Calculated properties

Task: estimate the PBE result for the tantalum carbide Ta8C5 in R-3m.
Answer: formation energy per atom -0.60 eV per atom

In experiments on Sr2SnO4 (Cmce), the optical gap is 4.6 eV (roughly, at an unstated temperature, by optical absorption).
Task: estimate the vdW-DF-cx result for Ruddlesden-Popper Sr2SnO4 in I4/mmm.
Answer: theoretical band gap E_g 2.94 eV